How well do first-principles methods describe Mn2ZnAs2 (P-3m1)?

### Volume
| source | value | notes |
|---|---|---|
| B3LYP | 21.24 Å³/atom | calculated |
| SCAN | 18.34 Å³/atom | calculated |
| DFT-PBE | 18.1 Å³/atom | calculated |
| DFT-r2SCAN | 19.52 Å³/atom | calculated |
| DFT-HSE06 | 20.4 Å³/atom | calculated |
| BLYP | 22.89 Å³/atom | calculated |
| DFT-PBEsol | 16.7 Å³/atom | calculated |
| AM05 | 16.66 Å³/atom | calculated |
| optB88-vdW | 18 Å³/atom | calculated |
| BEEF-vdW | 17.44 Å³/atom | calculated |
| r2SCAN+rVV10 | 19.2 Å³/atom | calculated |
| PBE+D3 | 14.8 Å³/atom | calculated |
| r2SCAN0 | 20.4 Å³/atom | calculated |
| PBE0 | 20.36 Å³/atom | calculated |
| lab | 19.13 Å³/atom | diffraction |

### Lattice constant c
| source | value | notes |
|---|---|---|
| optB88-vdW | 6.679 Å | calculated |
| optB86b-vdW | 6.606 Å | calculated |
| vdW-DF3-opt2 | 6.633 Å | calculated |
| rVV10 | 6.951 Å | calculated |
| PBE+U | 6.583 Å | calculated |
| AM05 | 6.542 Å | calculated |
| DFT-PBE | 6.624 Å | calculated |
| DFT-PBEsol | 6.555 Å | calculated |
| vdW-DF-cx | 6.574 Å | calculated |
| rev-vdW-DF2 | 6.641 Å | calculated |
| lab | 6.572 Å | diffraction |

### Lattice constant a
| source | value | notes |
|---|---|---|
| PBE+U | 4.233 Å | calculated |
| DFT-PBE | 3.971 Å | calculated |
| optB88-vdW | 3.945 Å | calculated |
| vdW-DF-cx | 3.879 Å | calculated |
| DFT-PBEsol | 3.792 Å | calculated |
| vdW-DF3-opt2 | 3.894 Å | calculated |
| optB86b-vdW | 3.91 Å | calculated |
| rVV10 | 3.896 Å | calculated |
| AM05 | 3.835 Å | calculated |
| rev-vdW-DF2 | 3.909 Å | calculated |
| lab | 4.099 Å | diffraction |